Simulation summary

Calculations on tetragonal Ag2 Co1 Cu1 [P4/mmm] with DFT-PBEsol yield a density of states within about 0.2 eV of the Fermi energy of 0.890 states/eV per atom, an average Fermi velocity of 3.204 10⁵ m/s, a spin polarization P close to the Fermi level of -66.38 %, an isotropic shear modulus μ (Hill approximation) of 48.64 GPa, a modulus of elasticity (Hill average) of 131.5 GPa and a c11 of 235.9 GPa.
When Al (Fm-3m) is measured, the bulk modulus is 70 GPa (approximate). Calculations on Al [Fm-3m] with PET-OMAD-S (machine-learned potential) yield a B0 of 82 GPa.
Calculations on tetragonal Al1 Ga1 Ge2 Sr1 [I-4m2] with optB86b-vdW yield a density of states within about 0.2 eV of the Fermi energy of 0.266 states/eV per atom.
With DFT-HSE06, we obtain for Nb2W3Mo4 [P-3m1] a B0 of 280 GPa.
Calculations on cubic Br1 Cs3 O4 S1 [P-43m] with SevenNet-0 (machine-learned potential) yield an average volume per atom of 29.1 Å^3/atom.
With DFT (LDA), we obtain for tetragonal Ge1 Ti2 [I4/mmm] (remark: doubtful: it includes the strain energy of another functional's geometry) a ΔHf of -0.56 eV per atom.
Calculations on Rb3SeO4H [P-43m] with DFT (LDA) yield a lowest Γ-point phonon frequency excluding acoustic modes (imaginary reported as negative) of 37.76 cm^-1, an average ε∞ of 2.765, a mean long-wavelength refractive index of 1.663 and a linear birefringence (e-ray index minus o-ray index) of 0.000.
With DFT-PBEsol, we obtain for trigonal Cd1 O6 S1 Ti1 [P312] a static dielectric constant of 27.9.
With DFT-r2SCAN, we obtain for Ti2Pt2GeSn [R3m] a CBM effective mass of 0.61 m0.
Experimentally, Ga4 O7 Sr1 (C2/c) has a = 13.462, b = 9.22, c = 5.708 Å (powder XRD, on the paper's own axes). Calculations on monoclinic Ga4 O7 Sr1 [C2/c] ([001] axis strained uniaxially by +1.6%) with DFT-HSE06 yield a lattice constant a of 13.47 Å, a lattice parameter b of 9.201 Å, a c-axis length of 5.810 Å, a mass per unit volume of 4.595 g/cm³, an avg. NN distance rNN of 1.882 Å and a shortest O–neighbor distance in the first coordination shell of 1.800 Å.
With DFT (LDA), we obtain for Mg4Rh3Ir [R-3m] an average volume per atom of 14.3 Å^3/atom.
Calculations on Zn2GaPN4 [I-4] with PBEsol on HSE06 bands + spin-orbit coupling yield an orientation-averaged electron mobility at room temperature of 450.5 cm2/V·s, a μn (⊥ c, T = 300 K) of 462.7 cm2/V·s, a c-axis electron mobility μn (300 K) of 426.2 cm2/V·s, a hole mobility at room temperature averaged over x, y and z of 51.35 cm2/V·s, a hole mobility in the ab plane at room temperature of 53.86 cm2/V·s and a μh (∥ c, 300 K) of 46.32 cm2/V·s.
Measurements on Y2Si2O7 (phase not stated) find a refractive index of 1.744 (at 589 nm, greatest principal value). Calculations on beta-Y2Si2O7 [C2/m] with HSE06+BSE yield a refractive index at 589 nm including excitonic effects of 1.847.
With DFT-HSE06, we obtain for rhombohedral Ga2 Mg1 [R-3m] a c44 of 24.90 GPa.
With optPBE-vdW, we obtain for trigonal ordered Ga0.75Al0.25As0.5Sb0.5 [P3m1] (-3% biaxial strain parallel to (11-20), zero out-of-plane strain) a lowest Γ-point phonon frequency excluding acoustic modes (imaginary reported as negative) of 29.16 cm^-1.
With DFT-PBEsol, we obtain for tetragonal Se5 Sn4 Zn1 [I4] a ΔHf of -0.42 eV per atom.